Calculated properties

formula	space group	functional	remark	formation energy from the elements [eV/atom]	lab value
CuAlTi2O6	R3	WC	doubtful: it includes the strain energy of another functional's geometry	-2.73	-
ordered Mg₀.₅Zn₀.₅O	Cmmm, orthorhombic	r²SCAN	-	-2.27	-
rutile-type ZrO₂	P4₂/mnm, tetragonal	PBE	-	-3.41	ZrO2 (baddeleyite, P21/c): formation enthalpy -1097.5 kJ/mol (298 K)
cubic SiAs₂	-	PET-OMAD-S (machine-learned potential)	-	-0.01	SiAs2 (Pbam): formation enthalpy -11.1 kJ/mol (298 K, direct synthesis drop calorimetry)
Pr₂Cr₁₅Pb₂C₃	R3̄m, rhombohedral	PBE	-	0.21	-
ordered Cd₀.₅Zn₀.₅SnO₂	P4mm, tetragonal	SevenNet-0+D3(BJ) (machine-learned potential)	-	-1.12	-
ordered Ge₀.₆₂₅Si₀.₃₇₅	P3m1, trigonal	PBE	-	0.03	-
Ca3AsCl3	Pm-3m	PBEsol	-	-2.04	-
Au₂Co₇Sn₃	P3m1, trigonal	WC	doubtful: it includes the strain energy of another functional's geometry	0.18	-
HfCr₂N₃	I4/mmm, tetragonal	WC	doubtful: it includes the strain energy of another functional's geometry	-0.93	-
TaV2CN2	Amm2	MACE-MPA-0 (machine-learned potential)	-	-0.71	-
Zr₃C₂N	P3̄1m, trigonal	PET-OMat-S (machine-learned potential)	-	-1.08	-